compound & space group & case & observed & functional & result \\
\hline
W2SeTe3 & Pm & - & - & PBE+D3(BJ) & unit-cell edge length a 6.175 Å; b 3.419 Å; length of lattice vector c 13.52 Å; mass per unit volume 9.650 g/cm3; average nearest-neighbor distance ⟨d$_{NN}$⟩ 2.672 Å; conventional-cell β 90.58 ° \\
LiPS$_{3}$ & C2/m & - & a = 11.116, b = 7.007, c = 6.525 Å (powder diffraction, on the paper's own axes) & PBE & unit-cell edge length a 11.30 Å; b 7.168 Å; length of lattice vector c 6.718 Å; mass per unit volume 2.027 g/cm3; average nearest-neighbor distance ⟨d$_{NN}$⟩ 2.148 Å; conventional-cell β 126.2 ° \\
LiBi & P4/mmm & - & a = 3.361, c = 4.24 Å (α, L1_0), density = 7.43 g/cm³ (tetragonal, X-ray) & PBEsol & unit-cell edge length a 3.330 Å; length of lattice vector c 4.165 Å; mass per unit volume 7.762 g/cm3; average nearest-neighbor distance ⟨d$_{NN}$⟩ 3.144 Å; closest atom–atom distance 3.144 Å \\
Ag$_{4}$Ga$_{4}$S$_{6}$TeSe & P1 & - & - & PBE & unit-cell edge length a 6.792 Å; b 6.905 Å; length of lattice vector c 8.335 Å \\
ordered MoTe$_{1.5}$S$_{0.5}$ & Cm & - & - & r2SCAN+rVV10 & unit-cell edge length a 28.59 Å; b 3.443 Å; length of lattice vector c 5.954 Å; conventional-cell β 101.3 ° \\
Si$_{5}$C & P3m1 & - & - & PBE & unit-cell edge length a 3.611 Å; length of lattice vector c 9.020 Å \\
Cd$_{3}$ZnS$_{2}$Te$_{2}$ & Cmm2 & $\mathrm{Ga_{Zn}}$, 1 in 4 & - & r²SCAN & unit-cell edge length a 8.642 Å; b 8.728 Å; length of lattice vector c 6.082 Å; mean dopant–neighbour distance over the 4 closest atoms 2.535 Å; relative change in volume per atom 1.107 % \\
TaNbCN & P3m1 & $\mathrm{Zr_{Nb}}$, 25% Zr & - & r²SCAN & unit-cell edge length a 3.053 Å; length of lattice vector c 5.488 Å; mean dopant–neighbour distance over the 6 closest atoms 2.272 Å; relative change in volume per atom 1.728 % \\
Sb2SeTe2 & C2/m & Bi substituting for Te (6-fold site), 1 in 12 & - & PBE+D3(BJ) & unit-cell edge length a 7.185 Å; b 4.215 Å; length of lattice vector c 19.60 Å; mean dopant–neighbour distance over the 6 closest atoms 3.116 Å; relative change in volume per atom -0.600 % \\
MgZn$_{5}$O$_{6}$ & P3m1 & - & - & PBE & unit-cell edge length a 3.285 Å; length of lattice vector c 15.80 Å; mass per unit volume 5.029 g/cm3; average nearest-neighbor distance ⟨d$_{NN}$⟩ 1.997 Å; mean bond length at the Zn site for 4-fold coordination 2.002 Å \\
bismuth tribromide (BiBr$_{3}$) & C2/m & $\mathrm{Si_{Bi}}$, 1 in 8 & - & r2SCAN+D3(BJ) & unit-cell edge length a 7.082 Å; b 12.26 Å; length of lattice vector c 6.831 Å; mean dopant–neighbour distance over the 6 closest atoms 2.574 Å; relative change in volume per atom -2.408 % \\
GaAl$_{5}$N$_{6}$ & Cm & $\mathrm{O_{N}}$ (site 2 of 6), 1 in 18 & - & PBE & unit-cell edge length a 11.56 Å; b 3.154 Å; length of lattice vector c 7.462 Å; mean dopant–neighbour distance over the 4 closest atoms 1.981 Å; relative change in volume per atom 1.286 % \\